How well do first-principles methods describe C7H6N6O2 (P-1)?

### Volume
| source | value | notes |
|---|---|---|
| experiment | 10.58 Å³/atom | 295 K, diffraction |
| r2SCAN+rVV10 | 9.86 Å³/atom | calculated |